DFT results

triclinic C$_{8}$H$_{11}$Cl$_{2}$O$_{2}$PPd in No. 2 was studied in HSE06, where its calculated minimum direct energy gap equals 3.85 eV and its calculated band-gap energy (incl. SOC) equals 3.81 eV.
monoclinic Fe$_{3}$BaCsF$_{12}$ in No. 15 was studied in HSE06, where its calculated minimum direct energy gap equals 4.73 eV.
La4Ti3O12 in R-3 was studied in HSE06, where its calculated minimum direct energy gap equals 4.57 eV and its calculated band-gap energy (incl. SOC) equals 4.55 eV. When it is measured, the band gap is 3.95 eV (powder, diffuse reflectance onset) and the band gap is 3.9 eV (powder, diffuse reflectance).
Within HSE06, monoclinic Sm$_{2}$SCl$_{4}$ in No. 15 (remark: 4f levels left out) is found to have a calculated minimum direct energy gap of 4.64 eV.
Within HSE06, monoclinic LiSnO$_{5}$As in No. 15 is found to have a calculated minimum direct energy gap of 4.27 eV, a calculated band-gap energy (incl. SOC) of 4.14 eV and a calculated minimum direct band gap with spin-orbit coupling of 4.27 eV.
Within HSE06, trigonal AlInCdCl$_{6}$ in No. 149 is found to have a calculated minimum direct energy gap of 4.24 eV and a calculated band-gap energy (incl. SOC) of 4.05 eV.
Within HSE06, NaYUS4 in Imma is found to have a calculated minimum direct energy gap of 2.55 eV.
Within HSE06, K3Bi3NpS8 in R-3m is found to have a calculated minimum direct energy gap of 2.48 eV.